Simulation summary

Q: What does PBEsol give for MnAg2F4 [I4/mmm] (on the lattice of K2MnF4)?
A: The net moment is 0.00 μB per atom.

Q: What does r²SCAN give for ferroelectric orthorhombic zirconium(IV) oxide?
A: The calculated smallest direct gap is 4.569 eV.
Measurements on ZrO2 (monoclinic, P21/c) find a smallest direct gap of 5.3 eV (electron energy loss spectroscopy).

Task: estimate the PET-MAD-S 1.6 (machine-learned potential) result for AlIn2NAs2 [P3m1].
Answer: energy of formation -0.32 eV per atom

Task: estimate the r²SCAN result for Mg3SeTe2 [Imm2] (+1.5% biaxial strain in the (010) plane).
Answer: energy relative to the unstrained cell 3.003 meV/atom and mean in-plane stress, positive in tension 1.045 GPa

Q: What does LDA give for a sheet of BiNbSe4 (+1.5% uniaxial strain in its plane, at right angles to a shortest lattice vector)?
A: The transverse strain in the plane is -2.116 %.

Task: estimate the PBE result for Zn4SSe3 [Cm].
Answer: calculated band gap 1.30 eV

Q: What does vdW-DF-cx give for w-boron nitride [P63mc] (-1.6% biaxial strain in the (11-20) plane)?
A: The hole mass (harmonic mean over directions) is 0.692 m_e, the energy relative to the unstrained cell is 10.23 meV/atom and the mean in-plane stress, positive in tension is -17.63 GPa.

Task: estimate the PBEsol result for HfTiZr2O8 [C222] (remark: doubtful: it includes the strain energy of another functional's geometry).
Answer: energy of formation -3.39 eV per atom

Task: estimate the PBE result for AlGaO3 [R3c].
Answer: hole mass (harmonic mean over directions) 1.512 m_e

Q: What does MACE-MPA-0 (machine-learned potential) give for BeCd5S3Se3 [P3m1]?
A: The elastic constant C44 is 12.22 GPa, the Poisson's ratio (Hill average) is 0.362, the longitudinal speed of sound in a polycrystal is 3.784 km/s, the transverse speed of sound in a polycrystal is 1.761 km/s and the elastic Debye temperature is 199.4 K.

Task: estimate the PBE+D3 result for SnSi7C8 [P3m1].
Answer: hole mass (harmonic mean over directions) 0.621 m_e

Task: estimate the PBEsol result for K2NiF4-type ZrSr2O4.
Answer: energy of formation -3.21 eV per atom

Task: estimate the LAK result for delafossite PdCoO2 [R-3m] (remark: doubtful).
Answer: density of states within about 0.2 eV of the Fermi level 0.117 states/eV per atom

Task: estimate the RPBE result for FeHgBaAs2 [F222].
Answer: net moment 0.00 μB per atom

Q: What does PBE give for HfTaC [P3m1]?
A: The density is 13.68 g/cm³, the mean distance to the nearest neighbour is 2.229 Å, the lattice constant a is 3.185 Å, the lattice constant c is 5.134 Å and the mean distance from the Hf site to its 3 nearest neighbours is 2.280 Å.

Q: What does PBE+D3(BJ) give for Mo2S3Te [Imm2]?
A: The mean electron mass is 0.64 electron masses.